Calculated properties

pyrite-type SnO2 (under 8 GPa) was studied in PBE, where its electron effective mass equals 0.14 electron masses. Experiment gives SnO2 (P42/mnm) at ambient pressure an electron mass of 0.3 m_e (density-of-states).
Within PBEsol, SnSi5Ge6 (space group Pmm2) (-1.5% uniaxial strain along [010]) is found to have a longest distance from Ge to its first shell of neighbours of 2.597 Å and a mean transverse strain of 0.317 %.
Within PBEsol, SrPbTi2O6 (space group Pmm2) (remark: doubtful) is found to have an electron effective mass of 0.91 electron masses.
Within HSE06@PBE, GeSi2N4 (space group Pm, No. 6) is found to have a computed smallest direct gap of 5.314 eV.
Within MACE-MPA-0+D3(BJ) (machine-learned potential), Sr6PbSnO2 (space group P4/mmm, No. 123) is found to have an elastic constant C44 of 42.57 GPa, a Poisson's ratio (Hill average) of 0.186, a longitudinal speed of sound in a polycrystal of 4.270 km/s, a transverse speed of sound in a polycrystal of 2.651 km/s and an elastic Debye temperature of 291.1 K.
CsYSn2O6 (space group I-42m, No. 121) was studied in PBEsol, where its formation energy equals -2.0 eV per atom.
ZrSe2 (space group P-3m1, No. 164) was studied in vdW-DF-cx, where its shear modulus (Hill average) equals 29.16 GPa, its Young's modulus (Hill average) equals 70.22 GPa, its elastic constant C11 equals 118.6 GPa, its elastic constant C12 equals 24.85 GPa, its elastic constant C13 equals 12.75 GPa and its elastic constant C33 equals 50.94 GPa.
Zn3Se2Te (space group P-3m1, No. 164) was studied in r2SCAN, where its volume equals 20 Å³ per atom.
Within PBE, L21 Ni2MnGa is found to have a volume of 12 Å³ per atom.
Within r2SCAN, Mg2CdZnO4 (space group Pm, No. 6) (+0.8% isotropic strain within the (001) plane) is found to have an energy relative to the unstrained cell of 0.798 meV/atom and a mean in-plane stress, positive in tension of 1.247 GPa.
α-cristobalite SiO2 was studied in PBE, where its volume equals 15 Å³ per atom. Measurements on SiO2 (P41212) find a volume of 14.27 Å³/atom (296 K, diffraction).
BaHfO2S (space group P4/mmm) was studied in PBE, where its electron effective mass equals 0.38 electron masses.
TaVCo6 (space group P-6m2, No. 187) was studied in LDA (remark: doubtful: it includes the strain energy of another functional's geometry), where its formation energy equals -0.3 eV per atom.
Sc2Zn2CP2 (space group P-6m2) (-3.6% biaxial strain in the (0001) plane) was studied in PW91, where its density of states at the Fermi level equals 0.184 states/eV per atom.
Sc2GaN3 (space group Immm, No. 71) (+3.6% [100] uniaxial strain, lateral dimensions fixed) was studied in PET-OMat-S (machine-learned potential) (remark: without LO-TO splitting), where its highest zone-center phonon equals 556 cm⁻¹.
A sheet of Bi2AlSbTe6 was studied in PBE, where its mean distance to the nearest neighbour equals 2.928 Å, its height between the outermost atoms equals 7.348 Å, its lattice constant a equals 4.282 Å, its lattice constant b equals 7.514 Å and its mean distance from the Al site to its 6 nearest neighbours equals 2.895 Å.